Computed values

At the GW (G0W0@LDA) level, NaCuTiN$_{2}$ (sodium copper titanium nitride) [#115] shows a theoretical direct band gap of 2.170 eV.
According to mBJ, InGa$_{2}$PAs$_{2}$ [#156] has a theoretical VBM–CBM gap of 0.8 eV.
At the PET-OMat-S (machine-learned potential) level, Ni$_{20}$B$_{6}$Sn$_{3}$ [#225] (+3% uniaxial strain along [111]) shows a volume of 11 Å3/atom. Experiment gives unstrained Ni20B6Sn3 (Fm-3m) a volume of 10.26 Å³/atom (diffraction).
At the r²SCAN level, CoPt$_{2}$NiSi$_{2}$ (cobalt platinum nickel silicide) [#160] shows a lattice parameter a of 3.808 angstrom, a unit cell dimension c of 19.60 angstrom, a ρ$_{calc}$ of 11.42 g/cm3, an average distance from each atom to its closest neighbor of 2.287 angstrom, a shortest Co–X distance (X in the first shell) of 2.234 angstrom and a maximum first-shell bond length around cobalt of 2.314 angstrom.
According to GGA-PBEsol, Ni$_{3}$Sb (nickel antimonide) [#194] (+0.5% biaxial strain in the (0001) plane) has a frequency of the lowest Γ-point optical mode (negative values denote imaginary frequencies) of 101.5 cm-1.
According to GGA-PBEsol, Ge$_{2}$Sb$_{2}$SeTe$_{4}$ [#8] (-1.5% biaxial strain in the (010) plane) has a theoretical VBM–CBM gap of 0.0 eV. When Ge2Sb2SeTe4 (alloy, R-3m) is measured, the band gap is 0.59 eV (film, FTIR reflectance and ellipsometry).
According to HSE, PbSrTi$_{2}$O$_{6}$ (lead strontium titanium oxide) [#99] has a theoretical VBM–CBM gap of 3.3 eV. Measurements on Pb0.5Sr0.5TiO3 (alloy) find an optical gap of 3.55 eV (film).
According to vdW-DF-cx, ordered WS$_{0.5}$Se$_{1.5}$ [#156] has a theoretical VBM–CBM gap of 0.8 eV.